Computed values

Within DFT-PBEsol, rock-salt SnSe (Fm-3m, #225) is found to have a compression modulus of 55 GPa. As measured, SnSe (GeS-type orthorhombic (Phase I), Pnma) has a bulk modulus of 39.8 GPa (powder, 300 K, EOS fit to synchrotron XRD P-V data). Within DFT-PBEsol, hcp Mg (P63/mmc) is found to have a compression modulus of 38 GPa. As measured, Mg (P63/mmc) has a bulk modulus of 34.6 GPa (hexagonal, single crystal, from elastic constants). Co1 Fe3 Ni2 (P3m1, #156) was studied in EAM (force field), where its compression modulus equals 138 GPa. Within PBE+D3(BJ), Ge1 S1 Se1 (P3m1, #156) is found to have a compression modulus of 40 GPa. Within DFT-PBEsol, LiInSe2 (P3m1) is found to have a compression modulus of 31 GPa. B1 PbSe was studied in DFT-PBE, where its compression modulus equals 47 GPa. In experiments on it, the bulk modulus is 48.5 GPa. Within PET-OMAD-S (machine-learned potential), Si2 Ta1 Zr1 (Pmmm, #47) is found to have a compression modulus of 154 GPa. Within WC, Mo1 Ti1 (Cmmm, #65) is found to have a compression modulus of 189 GPa. Within DFT-PBE, cubic HfO2 (Fm-3m) is found to have a compression modulus of 252 GPa. Experiment gives HfO2 (PbCl2 type, Pnma) a bulk modulus of 340 GPa. ordered Mg0.5Hg0.5Se0.5Te0.5 (P3m1, #156) was studied in DFT-PBEsol, where its compression modulus equals 43 GPa. face-centered cubic Ru was studied in DFT (LDA), where its compression modulus equals 363 GPa. Experimentally, Ru (hcp, P63/mmc) has a bulk modulus of 320.8 GPa. Within DFT-PBE, fcc Cu is found to have a compression modulus of 141 GPa. Experiment gives it a bulk modulus of 138 GPa (293 K). ordered Sc0.5In0.5N (C2/m, #12) was studied in PET-MAD-S 1.6 (machine-learned potential), where its compression modulus equals 193 GPa. Al1 Ga1 N1 P1 (P3m1, #156) was studied in DFT-PBEsol, where its compression modulus equals 118 GPa. Within PET-MAD-S 1.6 (machine-learned potential), Au1 Li3 (Fm-3m, #225) is found to have a compression modulus of 37 GPa. Within DFT (r2SCAN), 3C-GaP is found to have a compression modulus of 90 GPa. Experiment gives it a bulk modulus of 90 GPa (zincblende, 300 K). Li2 O6 P1 Ta1 (R-3, #148) was studied in DFT-PBE, where its compression modulus equals 185 GPa. ordered KSnP0.5Sb0.5 (P3m1, #156) was studied in rev-vdW-DF2, where its compression modulus equals 25 GPa. Within PET-OMAD-S (machine-learned potential), W2C (Pnnm) is found to have a compression modulus of 328 GPa. Within PET-OMat-S (machine-learned potential), InGa2P3 (I-4m2) is found to have a compression modulus of 69 GPa. La1 Na1 O6 Ti2 (P4/mmm, #123) (at a pressure of 12 GPa) was studied in PET-OMAD-S (machine-learned potential), where its compression modulus equals 237 GPa. Al2 C1 Te1 (R3m, #160) was studied in PET-OMat-S (machine-learned potential), where its compression modulus equals 59 GPa. Within SevenNet-0 (machine-learned potential), CrFePd6 (I4mm) is found to have a compression modulus of 169 GPa. Within MACE-MPA-0+D3(BJ) (machine-learned potential), ordered Sb2S1.5Te1.5 (C2/m, #12) is found to have a compression modulus of 28 GPa. ordered Sr0.5Ca0.5Zn2Bi2 (P2/m, #10) was studied in SevenNet-l3i5 (machine-learned potential), where its compression modulus equals 32 GPa. K2TaVO6 (Fm-3m) was studied in DFT-PBEsol, where its compression modulus equals 195 GPa. Within MACE-MPA-0 (machine-learned potential), WHfCN (R3m) is found to have a compression modulus of 280 GPa. Within PET-OMAD-S (machine-learned potential), Al1 In5 N6 (P3m1, #156) is found to have a compression modulus of 141 GPa. cubic perovskite CsMnF3 was studied in DFT-PBE, where its compression modulus equals 66 GPa. Within MACE-MPA-0 (machine-learned potential), Cd1 Pb1 S1 Se1 (P4/mmm, #123) is found to have a compression modulus of 50 GPa. Ba1 Cd2 Sb2 (P-3m1, #164) (constrained to the BaCd2As2 lattice) was studied in PET-MAD-S 1.6 (machine-learned potential), where its compression modulus equals 79 GPa. Within SevenNet-l3i5 (machine-learned potential), Ge1 Pd1 Ru3 Si3 (Pm, #6) is found to have a compression modulus of 172 GPa.